According to TASK, monoclinic La4Ru4AlGa in No. 5 (+2.4% (100) biaxial strain, out-of-plane dimension fixed) has a density of electronic states g(E) within roughly 0.2 eV on either side of the Fermi level of 0.404 states/eV per atom.
At the evGW@r2SCAN level, rhombohedral Sr3Sb2O8 in No. 166 (biaxial ε_∥ = -1%, (0001) plane) shows a calculated E_g of 5.73 eV.
According to r2SCAN+D4, C6Al2Cl10N2S4 in P-1 (at 0.5 GPa) has an atomic volume of 21.2 Å³/atom. When C6Al2Cl10N2S4 (P-1) at ambient pressure is measured, the volume is 22.63 Å³/atom (293 K, diffraction).
At the PET-OMAD-S (machine-learned potential) level, antiperovskite Sc3InN (biaxial ε_∥ = +1.2%, (111) plane) shows an atomic volume of 17.5 Å³/atom. In the lab, unstrained Sc3InN (Pm-3m) shows a volume of 17.60 Å³/atom (diffraction).
According to AM05, rhombohedral Sc2Al2GaN5 in No. 166 has an atomic volume of 9.7 Å³/atom.
At the PET-OMat-S (machine-learned potential) level, CoIr3 in Pm-3m shows a Voigt–Reuss–Hill shear modulus of 167.9 GPa, a Hill-averaged Young's modulus of 417.6 GPa, a stiffness matrix element C11 of 432.4 GPa, a stiffness matrix element C12 of 190.4 GPa, a stiffness matrix element C44 of 209.2 GPa and a ν_VRH of 0.243.
According to r2SCAN+D3(BJ), monoclinic C38H22 in No. 14 (under 2 GPa pressure) (remark: doubtful: the cell isn't fully relaxed) has an average electron effective mass of 2.65 mₑ.
According to LDA, cubic LiVIrAl in No. 216 has an atomic volume of 12.7 Å³/atom.
According to AK13, monoclinic AsOF in No. 4 (+1% (010) biaxial strain, out-of-plane dimension fixed) has an average electron effective mass of 1.50 mₑ.
At the HSE level, monoclinic Ti2Nb4Mo8AlAg in No. 12 shows an atomic volume of 16.0 Å³/atom.
At the HSE06+D3 level, orthorhombic C4H10N2O4 in No. 19 (-1.5% (001) biaxial strain, out-of-plane dimension fixed) shows a mean nearest-neighbour distance of 1.092 angstrom, a minimum first-shell coordination distance d_min of H of 0.976 angstrom and a longest H–neighbour distance in the first coordination sphere of 1.093 angstrom.
According to MS-PBEl, full-Heusler MnCo2Si (biaxial ε_∥ = -1%, (111) plane) has a density of electronic states g(E) within roughly 0.2 eV on either side of the Fermi level of 0.303 states/eV per atom, an average Fermi velocity of 5.095 10⁵ m/s, a degree of spin polarisation around E_F of 100 % and a largest local spin magnetic moment μ_spin of 3.024 Bohr magnetons. Experimentally, unstrained MnCo2Si (Heusler, Fm-3m) has an ordered moment of 3.57 μB (for Mn).